DFT results

1. PtMgCu2O4 (#10): r2SCAN+U atomic volume 12 Å³/atom
2. Sn19Zn4Ba4 (#217): hybrid DFT (HSE06) calculated bandgap energy 0.4 eV
3. bunsenite (nickel(II) oxide), double counting: following, bands: r2scan, kelvin: 600, wavelength: 633: r2SCAN+DMFT at 600 K with no U on the anions paramagnetic band gap in the DMFT optical calculation 3.0 eV, 633 nm optical reflectivity within DMFT 11 %, absorption coefficient at a wavelength of 633 nm from dynamical mean-field theory 0.0 per μm, threshold energy hν for an absorption coefficient of 5 per μm (insulator, DMFT) 4.4 eV, share of incident solar energy absorbed by a 200 nm thin film in DMFT 0.0 % [measured: NiO (rocksalt (cubic), Fm-3m): band gap 4.0 eV]
4. (10-17)-oriented Sc5C2S3 surface (#166): DFT (r2SCAN) surface formation energy 1.2 J m-2
5. Y3C2 (#164): DFT-PBEsol lowest principal resistivity ρ_min at 300 K (phonon scattering only) 34.52 micro-ohm cm, electrical resistivity anisotropy ratio (max/min) 6.28, ρph(77 K) from Ziman's resistivity formula 6.32 micro-ohm cm, temperature coefficient of the phonon-limited resistivity at 300 K 0.399 % per K, τ_Drude(300 K) 20.5 fs, unscreened plasma energy ħω_p calculated with the PBEsol functional 2.23 eV
6. cubic Sn3Y, spin-orbit: if heavy: Eliashberg theory (on r2SCAN's linear response, with PBEsol's spin-orbit correction) r2SCAN superconducting coherence length in the clean limit, including any spin-orbit correction 52 nm, relative spread of the superconducting gap over the Fermi surface (r2SCAN, with any SOC correction) 14 %, λ × mean-squared phonon energy from r2SCAN (SOC correction included, if any) 116 meV²
7. LuS (lutetium monosulfide) (#187): DFT (r2SCAN) net magnetic moment μ 0.4 μB per atom
8. W2NaSbO8 (#2): r2SCAN+rVV10 net magnetic moment μ 0.0 μB per atom
9. ZrHf2O3N2 (#63): DFT (r2SCAN) compression modulus 190 GPa
10. AcSn3 (Pm-3m): DFT (LDA) formation enthalpy -0.6 eV/atom
11. TiSn3O6 (R3): DFT (r2SCAN) theoretical density 4.91 g cm⁻³, decomposition energy (negative if stable) 69 meV per atom, cohesive energy (E_coh) 5.20 eV/atom
12. Cu2GaAlO4 (P-3m1): DFT (r2SCAN) ε∞ 5.36, wavenumber of the lowest optical phonon at the Γ point 64 cm-1, wavenumber of the highest vibrational mode at the Brillouin zone center with TO–LO splitting 849 cm-1, mean infrared-active phonon frequency 457 cm-1
13. BiCsSb (#69): r2SCAN+rVV10 theoretical density 5.07 g cm⁻³, decomposition energy (negative if stable) 124 meV per atom, cohesive energy (E_coh) 2.33 eV/atom
14. (100)-oriented Si27As4 surface (#217): DFT (r2SCAN) surface formation energy 1.4 J m-2
15. Lu3S4 (Cmmm): DFT (r2SCAN) theoretical density 6.95 g cm⁻³, decomposition energy (negative if stable) 7 meV per atom, cohesive energy (E_coh) 5.80 eV/atom, density of states at the Fermi level 0.21 per eV per atom
16. Y2GeTe7 (#65): optB86b-vdW atomic volume 30 Å³/atom
17. Sr6V5MoO18 (P-3m1), wavelength: 633, thickness: 10: r2SCAN, for the best-conducting or the mean polarisation (remark: above a zero of ε1 at 0.26 eV that is too damped to count) lowest plasmon energy (best-conducting or mean polarization) 1.86 eV
18. PdMn2O6 (#62): r2SCAN+U net magnetic moment μ 0.0 μB per atom
19. MnMg3O4 (#221), double counting: following, kelvin: 600: PBEsol+DMFT at 600 K magnetic-ion contribution to the states at the poorer edge of the DMFT gap (0 if there is no gap or a wide band sets it) 0.00 %
20. NiZrGe (#189): DFT (r2SCAN) elastic shear modulus 70 GPa, elastic modulus (E) 183 GPa
21. BiPd (#194): r2SCAN+rVV10 formation enthalpy -0.3 eV/atom
22. Li6SrBi2Te (R3m), temperature: 600, bands: hse06, carriers: electrons, doping: 19: r2SCAN's bands fitted to HSE06's (with spin-orbit coupling) band-gap energy of the bands employed, from HSE06 with spin-orbit coupling (SOC) 0.58 eV
23. (001)-oriented Mo2TaSi6 surface (#139): DFT (r2SCAN) work function φ 4.5 eV
24. Sn3AsTe2 (#164): a learned potential MLIP-relaxed energy of the most stable alternative polymorph from a structure search relative to the MLIP-relaxed crystal 10 meV per atom
25. RuTe2 (ruthenium ditelluride) (#205), temperature: 600, bands: hse06, carriers: holes, doping: 21: phonons at Γ and the response to a field (r2SCAN) static dielectric constant used in AMSET 24.2, effective polar optical phonon energy 30 meV
26. L10 NiFe (#123): DFT (r2SCAN) calculated bandgap energy 0.0 eV
27. BeGeAs2 (I-42d): hybrid DFT (HSE06) electron Fermi-surface complexity factor calculated with the HSE06 hybrid functional 1.8, me* (HSE06, lightest direction) 0.31 m_0, me* (HSE06, heaviest direction) 0.59 m_0, minimum vertical separation between the two lowest conduction bands near the CBM (HSE06) 0.00 eV, assured Fermi surface complexity factor for electrons from HSE06 1.8, assured DOS mass md* for electrons from HSE06 0.55 m_0
28. InYSiO4 (#62): DFT (r2SCAN) formation enthalpy -2.8 eV/atom
29. AlNi4Ta2 (#166): DFT (r2SCAN) calculated bandgap energy 0.0 eV
30. Al6Zn8Cu3Ca2 (#166): DFT (r2SCAN) theoretical density 5.29 g cm⁻³, decomposition energy (negative if stable) 24 meV per atom, cohesive energy (E_coh) 2.84 eV/atom, density of states at the Fermi level 0.21 per eV per atom
31. (10-10)-oriented HgAs2O6 surface (#162): DFT (r2SCAN) surface formation energy 0.8 J m-2
32. CoB (cobalt monoboride) (#62): PBEsol, at 300 K with vibrations atomic volume at 300 K with phonon contributions (PBEsol) 7.60 Å³/atom [measured: volume 7.86 Å³/atom (diffraction)]